Calculated properties

r²SCAN gives Nb2CuSi2 (Immm) an energy of formation of -0.55 eV per atom.

TPSSh predicts that CO2 (P42/mnm) (at 2 GPa) has a calculated smallest direct gap of 8.622 eV.

SevenNet-0+D3(BJ) (machine-learned potential) gives Bi2 S1 Sb2 Se1 Te4 (Cm) a bulk modulus of 40 GPa.

r²SCAN+D3(BJ) gives BiInSb2S6 (Cm) a lattice constant a of 18.64 Å, a lattice constant b of 3.879 Å, a lattice constant c of 6.830 Å, a density of 5.143 g/cm³, a mean distance to the nearest neighbour of 2.613 Å and a β of the conventional cell of 96.73 °.

r²SCAN predicts that Ge1 Ti1 (Immm) has a density of states within about 0.2 eV of the Fermi level of 0.762 states/eV per atom.

HSE06 gives Ga1 Sn1 Zn4 (Pmmm) a density of states within about 0.2 eV of the Fermi level of 0.277 states/eV per atom.

LDA predicts that Li1 Mg3 O4 Rb1 (Cm) has a calculated band gap of 3.66 eV.

AM05 predicts that alpha-titanium (P63/mmc) has a lowest optical phonon at the zone centre (negative if imaginary) of 128.2 cm⁻¹.

PBEsol predicts that PtMn (P4/mmm) (-0.8% uniaxial strain along [001]) has an energy relative to the unstrained cell of 0.450 meV/atom and a uniaxial stress, positive in tension of -1.341 GPa.

HISS predicts that Al1 Si3 Sr2 (P-6m2) has a calculated band gap of 0.00 eV.

r²SCAN predicts that CaLaPdGa (F-43m) has a density of states within about 0.2 eV of the Fermi level of 0.714 states/eV per atom and a mean Fermi velocity of 4.422 10⁵ m/s.

r²SCAN gives Ag1 Al1 Zr2 (P4/mmm) a resistivity times mean free path, ρλ (in the basal plane) of 8.732 10⁻¹⁶ Ω m² and a resistivity times mean free path, ρλ (along c) of 23.14 10⁻¹⁶ Ω m².

LDA predicts that Nb1 Ni2 Ti1 Zn2 (P-3m1) has a calculated band gap of 0.00 eV.

r²SCAN predicts that Zr2Zn2Ag2InAl (P-4m2) has a density of 7.745 g/cm³, a mean distance to the nearest neighbour of 2.835 Å, a lattice constant a of 4.648 Å, a lattice constant c of 6.656 Å and a mean distance from the Zn site to its 14 nearest neighbours of 3.048 Å.

HSE06 predicts that Mg1 O2 Zn1 (Cmmm) (-0.5% (001) biaxial strain) has a calculated band gap of 3.76 eV. In the lab, Mg0.5Zn0.5O (alloy) shows a band gap of 4.5 eV (film).

HSE06 gives Bi2 Mg1 Rb2 Sr1 (P-4m2) a volume of 41.8 Å³ per atom.

PBEsol predicts that Li1 Pb1 Rh1 Ti1 (F-43m) (ε = +1% along [001], all other strain components zero) (remark: without LO-TO splitting) has a top optical phonon of 382 cm⁻¹.

TPSS gives N4 Nb1 V1 Zr2 (P3m1) (remark: doubtful: the average over energy may be far from the value at the Fermi level itself, and can even change the other way) a density of states within about 0.2 eV of the Fermi level of 0.405 states/eV per atom.

r²SCAN gives Ni5 Pt1 (P-6m2) (lattice parameters set to CoNi5 values) (remark: doubtful: the result may have an error that comes from the set-up or the analysis; without LO-TO splitting) a top optical phonon of 301 cm⁻¹.

HSE06 predicts that Ga1 Mg1 Se2 Te2 Tl1 (C2) (+4.5% shear deformation between [001] and [010]) has a calculated band gap of 1.25 eV.

r²SCAN gives full-Heusler HfCo2Ga (ε = -3% along [111], all other strain components zero) a lowest optical phonon at the zone centre (negative if imaginary) of 196.2 cm⁻¹.

r²SCAN predicts that lithium aluminium oxide (LiAlO2) (I-42d) has a volume of 10.1 Å³ per atom. Experiment gives LiAlO2 (P41212) a volume of 10.43 Å³/atom (345 K, diffraction).

PBEsol+DMFT predicts that Hf1 Ni2 Si2 (I4/mmm) (at 10 GPa) has a largest lasting moment of a d shell in the paramagnet of 0.051 μB, a largest instantaneous moment of a d shell of 0.955 μB and a mass enhancement of the quasiparticles of 1.123.

PBEsol gives Ca1 In4 O8 Sr1 (F-43m) (remark: doubtful) a hole mass (harmonic mean over directions) of 2.058 m_e.